Crystal, Space group, System, Functional, Remark, Result, observed
OsSe₂, "Pa-3, no. 205", -, DFT (LDA), -, density of states within about 0.4 eV of the Fermi energy 0.085 states/eV per atom, -
AsSbSeTe2, Imm2, -, DFT (r2SCAN), -, density 6.185 g/cm³; mean NN distance 2.844 angstrom; lattice parameter along the a axis 4.098 angstrom; cell parameter along the b axis 6.152 angstrom; c-axis lattice parameter 22.61 angstrom; ⟨d⟩ from the As site to its 6 NNs 3.008 angstrom, -
alpha-Ga₂O₃, -, -, DFT-PBEsol, -, hole eff. mass (directional harmonic avg.) 1.360 mₑ, -
α-GaPO₄, "P3₁21, no. 152", +1% equibiaxial strain in (0001), DFT-PBE, doubtful, hole eff. mass (directional harmonic avg.) 5.947 mₑ, -
GaIn5P3As3, P3m1, -, DFT (r2SCAN), -, formation energy from the elements -0.37 eV/atom, -
NiRuGe₂, "P4/mmm, no. 123", +1.5% equibiaxial strain in (001), DFT-PBEsol, -, density of states within about 0.2 eV of the Fermi energy 0.606 states/eV per atom, -
cubic perovskite ZnRbF₃, "Pm-3m, no. 221", -, DFT-PBEsol, -, lowest optical phonon frequency at Γ (imaginary shown as negative) 116.7 cm⁻¹; average high-frequency dielectric constant 2.551; zero-frequency electronic refractive index (directional average) 1.597; extraordinary minus ordinary refractive index 0.000, "refractive index 1.508 (powder, at 589 nm, grain immersion)"
Au₃Li₂Cl₆, "C2/m, no. 12", -, DFT-PBE, -, cell volume per atom 24.8 Å³ per atom, -
YLuSe2F2, R-3m, -1.6% biaxial strain in the (0001) plane, r²SCAN+D3(BJ), -, hole eff. mass (directional harmonic avg.) 0.418 mₑ, -
AgO₄I, "I-42m, no. 121", "+2% biaxial strain in (001), no Poisson relaxation", PBE+D3(BJ), -, lowest optical phonon frequency at Γ (imaginary shown as negative) 69.48 cm⁻¹, -
rock salt ScSb, "Fm-3m, no. 225", -, DFT (LDA), -, bulk modulus B 77 GPa, "bulk modulus 58 GPa (powder, synchrotron X-ray diffraction under pressure)"
BeLiAs, "P4/nmm, no. 129", -, SevenNet-l3i5 (machine-learned potential), -, cell volume per atom 14.5 Å³ per atom, volume 14.57 Å³/atom (diffraction)
SnHfTe₄, "I-4, no. 82", +2.4% equibiaxial strain in (001), DFT-PBE, -, conduction-band effective mass 0.62 mₑ, -
Rh₆NbTa, "P4/mmm, no. 123", -, RPBE, doubtful: it includes the strain energy of another functional's geometry, formation energy from the elements -0.52 eV/atom, -
cubic AlP, -, -, DFT-PBE, -, calculated band gap E_g 1.63 eV, band gap 2.5 eV
SnO2, P6222, -, SevenNet-l3i5 (machine-learned potential), -, cell volume per atom 23.6 Å³ per atom, SnO2 (P42/mnm): volume 11.91 Å³/atom (diffraction)
Mg3CdZn2O6, Cm, +2.4% biaxial strain in the (001) plane, DFT-PBEsol, -, maximum first-shell bond length around magnesium 2.031 angstrom; (001) out-of-plane strain -3.218 %, -
GeSiCSn, "P3m1, no. 156", -2% equibiaxial strain in (0001), MACE-MPA-0 (machine-learned potential), -, energy relative to the unstrained structure 8.921 meV atom⁻¹; average in-plane stress (tensile positive) -3.852 GPa, -
PtNiTe2, R3m, -1.6% biaxial strain in the (0001) plane, DFT-PBEsol, -, cell volume per atom 20.5 Å³ per atom, -
Ga₃CoLu₂, "P6₃/mmc, no. 194", -, DFT-PBE, -, maximum local spin moment 0.320 μ_B, -
In2SeS, R3m, +1.12% shear strain between [1-100] and [0001], DFT (LDA), -, energy relative to the unstrained structure 0.160 meV atom⁻¹; shear stress 0.171 GPa, -
γ-Ge3N4, Fd-3m, -1.5% biaxial strain in the (001) plane, DFT-PBEsol, -, lowest optical phonon frequency at Γ (imaginary shown as negative) 145.8 cm⁻¹, -
Ga₂In₂AsSb₃, "Cm, no. 8", +0.5% equibiaxial strain in (001), DFT-PBEsol, -, maximum first-shell bond length around gallium 2.680 angstrom; (001) out-of-plane strain -0.406 %, -
wurtzite AlN, P63mc, +2.4% biaxial strain in the (0001) plane, DFT (r2SCAN), -, energy relative to the unstrained structure 17.23 meV atom⁻¹; average in-plane stress (tensile positive) 10.61 GPa, -
Al₂InSb₃, "P3m1, no. 156", -, PBE0@PBE, -, calculated band gap E_g 1.75 eV, -
Bi₂HfSrSb₄, "P4/mmm, no. 123", pressure: 4 GPa, DFT-PBE, "doubtful: the k-mesh, or the interpolation on it, may be too coarse", DOS at the Fermi level 0.735 states/eV per atom, -
CrLiO₂, "C2/m, no. 12", -, rSCAN, doubtful, conduction-band effective mass 1.87 mₑ, -
NbN, Fm-3m, -, AM05, -, bulk modulus B 335 GPa, bulk modulus 319 GPa (on a polycrystal)
NbBGe₂, "R3m, no. 160", pressure: 15 GPa, DFT-PBE, -, density of states within about 0.2 eV of the Fermi energy 0.316 states/eV per atom; average Fermi velocity 6.679 10⁵ m/s, -
CuInO2, R-3m, on the lattice of CuRhO2, GLLB-SC, doubtful, hole eff. mass (directional harmonic avg.) 2.293 mₑ, -
Li2AuGa, F-43m, at 5 GPa, WC, -, density of states within about 0.2 eV of the Fermi energy 0.282 states/eV per atom; average Fermi velocity 10.69 10⁵ m/s, -
BiSbTe₃, "C2/m, no. 12", -, PET-OMat-S+D3(BJ) (machine-learned potential), -, bulk modulus B 36 GPa, -